Ga4P3As (Cm), uniaxially strained by +3% along [010], zero transverse strain by SCAN → hole effective mass mh* harmonically averaged over directions 0.175 m_e
Ca2TiPtO6 (C2/m) by DFT (PBEsol) → hole effective mass mh* harmonically averaged over directions 2.763 m_e
WVS3Te (P3m1) by DFT (r2SCAN) (remark: doubtful: it includes the strain energy of another functional's geometry) → E_f -0.7 eV atom⁻¹
Hf2RuNb2N5 (R3m) by PET-OMat-S (machine-learned potential) → Voigt–Reuss–Hill shear modulus 111.4 GPa, modulus of elasticity (Hill average) 292.1 GPa, c11 456.4 GPa, c12 186.3 GPa, c13 194.5 GPa, c33 303.8 GPa
CdCu2 (I4/mmm) by DFT (PBE) → D(E) averaged from about 0.2 eV below to about 0.2 eV above EF 0.309 states/eV per atom, average band velocity magnitude at EF 11.07 10⁵ m/s
Ca3AsPO8 (R3m), +2% uniaxial strain along [11-20] by DFT (PBE) (remark: doubtful) → hole effective mass mh* harmonically averaged over directions 2.721 m_e
Hg6Si2O7, sheet by DFT (PBE) → calculated electronic band gap 2.0 eV
TiGeSi2N4O2 (P1), uniaxial strain ε = -1% along [010] by DFT-LDA (remark: doubtful) → hole effective mass mh* harmonically averaged over directions 2.778 m_e
Nb3V2N5 (R-3m) by DFT (PBEsol) → mean atomic volume 10 A^3/atom
rhombohedral Ba2BiTaO6 by DFT (PBEsol) → ΔE relative to Amm2 -121.8 meV atom⁻¹
W5Co (Cmmm), at 7.5 GPa by CHGNet 0.3.0 (machine-learned potential) → mean atomic volume 15 A^3/atom
lead sulfide (PbS) (Fm-3m), same cell size and shape as PbSe by GW (G0W0@PBE) → calculated electronic band gap 1.0 eV; vs expt.: unstrained PbS (Fm-3m): band gap 0.41 eV (direct)
cubic calcium fluoride, (001) biaxial strain, ε = -2.4% by HSE06@PBE → calculated minimum vertical band gap 9.882 eV; vs expt.: unstrained CaF2 (fluorite, Fm-3m): smallest direct gap 11.7 eV (single crystal, Γ15-Γ1 interband transition, above exciton peak, reflection spectra)
Al8As7Bi (Pmm2) by DFT (PBE) → calculated electronic band gap 0.6 eV
alpha-alane (aluminum hydride) by WC → mean atomic volume 8 A^3/atom; vs expt.: AlH3 (Pnnm): volume 9.52 Å³/atom (293 K, diffraction)
La3Au3As4 (I-43d) by MACE-MPA-0 (machine-learned potential) → longitudinal sound speed in the polycrystalline material 3.418 km s⁻¹, transverse elastic wave velocity in the polycrystal 1.653 km s⁻¹, Debye characteristic temperature from elastic data 191.0 K
In6AsSb5 (P3m1), (0001) biaxial strain, ε = +3% by DFT (r2SCAN) → cell parameter a 4.726 Å, lattice constant c 22.07 Å, density 5.340 g cm⁻³, ⟨dNN⟩ 2.810 Å, shortest Sb–neighbor distance in the first coordination shell 2.839 Å, longest Sb bond length in the first coordination shell 2.874 Å
B2 TaRu (Pm-3m) by DFT (PBEsol) → mean atomic volume 16 A^3/atom; vs expt.: volume 16.19 Å³/atom (diffraction)
SiIn (Fm-3m) by CHGNet 0.3.0 (machine-learned potential) (remark: without LO-TO splitting) → highest optical phonon frequency at Γ 126 cm-1
A-site-ordered spinel CuGaCr4S8 by DFT (PBE) → maximum local spin moment 2.668 μB; vs expt.: ordered moment 2.47 μB (for Cr, 2 K, powder neutron diffraction)
HfZrSi2O8 (I-4m2) by DFT (r2SCAN) → mean atomic volume 11 A^3/atom
Sn4SSe2Te (Pmm2) by DFT (PBEsol) → longest Sn bond length in the first coordination shell 3.200 Å
HfZr2Ti3N6 (P3m1), (11-20) biaxial strain, ε = +1% by SevenNet-0 (machine-learned potential) → mean atomic volume 11 A^3/atom
Cd2Zn3S5 (R3m), +1.2% biaxial strain in the (0001) plane by PET-OMAD-S (machine-learned potential) → energy relative to the unstrained structure 2.206 meV atom⁻¹, average in-plane normal stress (+ tensile, − compressive) 1.363 GPa
TiNbCo4 (F-43m), (001) biaxial strain, ε = +1.5% by DFT (PBE) → density 8.222 g cm⁻³, ⟨dNN⟩ 2.486 Å, shortest Nb–neighbor distance in the first coordination shell 2.754 Å, longest Nb bond length in the first coordination shell 2.913 Å, strain along the (001) plane normal -1.290 %
YTiO3 (P6_3/mmc) by DFT (PBE) → E_f -3.2 eV atom⁻¹
TaNbAsP (Cm), (010) biaxial strain, ε = -0.75% by DFT (PBE) → longest As bond length in the first coordination shell 2.624 Å, strain along the (010) plane normal 0.712 %
Ir2PtCuAl8 (C222), uniaxial strain ε = +1.2% along [001] by MACE-MPA-0 (machine-learned potential) → mean atomic volume 16 A^3/atom
SiSn (P3m1) by DFT (PBE) → calculated minimum vertical band gap 0.339 eV
Cs4SnGeBr12 (R-3m), +2.25% shear deformation between [1-100] and [0001] by HSE06@PBE → calculated electronic band gap 2.0 eV
Sr2HfSnO6 (P4/mmm) by DFT (PBEsol) → E_f -2.8 eV atom⁻¹
Ga2PAs (P3m1), at a pressure of 3 GPa by CHGNet 0.3.0 (machine-learned potential) (remark: without LO-TO splitting) → highest optical phonon frequency at Γ 291 cm-1